First-principles data

| compound | symmetry | system | measured | theory | remark | result |
|---|---|---|---|---|---|---|
| monoclinic SbFeO2F2 | C2/c | -1% (100) biaxial strain | - | DFT-PBEsol | doubtful | harmonic mean of the directional hole effective masses 1.017 m0 |
| hexagonal MgTe | P6_3mc | +3% [11-20] uniaxial strain, lateral dimensions fixed | - | DFT-PBEsol | - | lowest optical-branch frequency at the BZ center (negative for an imaginary mode) 29.52 cm^-1; ⟨ε∞⟩ 5.588 |
| hexagonal ordered Ti2In0.5Al0.5O | P-6m2 | +1.6% (10-10) biaxial strain | - | DFT-PBE | - | average DOS within approximately ±0.2 eV of the Fermi level 0.684 states/eV per atom; E_strained − E_unstrained 5.922 meV atom⁻¹; mean biaxial stress (tension positive) 4.404 GPa |
| trigonal ordered Na0.5Li0.5S | P3m1 | under biaxial strain of +1.5% in the (0001) plane, other dimensions fixed | - | DFT-PBEsol | doubtful: the differences between the cells may be largely numerical noise or rounding | harmonic mean of the directional hole effective masses 1.341 m0 |
| rhombohedral ordered Sn3P0.5As1.5 | R-3m | pressure: 0.5 GPa | - | DFT-PBEsol | - | (V − V0)/V0 -1.002 % |
| 1T'-TaTe2 | - | - | volume = 26.32 Å³/atom (diffraction) | PBE+D3(BJ) | - | cell volume per atom 25.2 A^3/atom |
| monoclinic CdZnNb2S7 | C2 | -1.5% (001) biaxial strain | - | DFT-PBEsol | - | harmonic mean of the directional hole effective masses 0.468 m0; E_strained − E_unstrained 1.837 meV atom⁻¹; mean biaxial stress (tension positive) -0.688 GPa |
| rhombohedral Mg6WSeO12 | R-3 | - | - | DFT-PBEsol | - | ΔEf -2.33 eV/atom |
| D022 VAl3 | I4/mmm | - | - | DFT-PBE | - | cell volume per atom 14.7 A^3/atom |
| cubic RuNi2Cd | Fm-3m | - | - | DFT-PBEsol | - | cell volume per atom 13.3 A^3/atom |
| trigonal ZnSiN2 | P3m1 | - | - | DFT-PBE | - | harmonic mean of the directional hole effective masses 0.589 m0; Hill shear modulus 91.48 GPa; Hill Young's modulus EH 232.3 GPa; C11 300.8 GPa; C12 114.5 GPa |
| trigonal TiSiC2 | P3m1 | +1% (0001) biaxial strain | - | DFT-PBEsol | - | static εr 19.6 |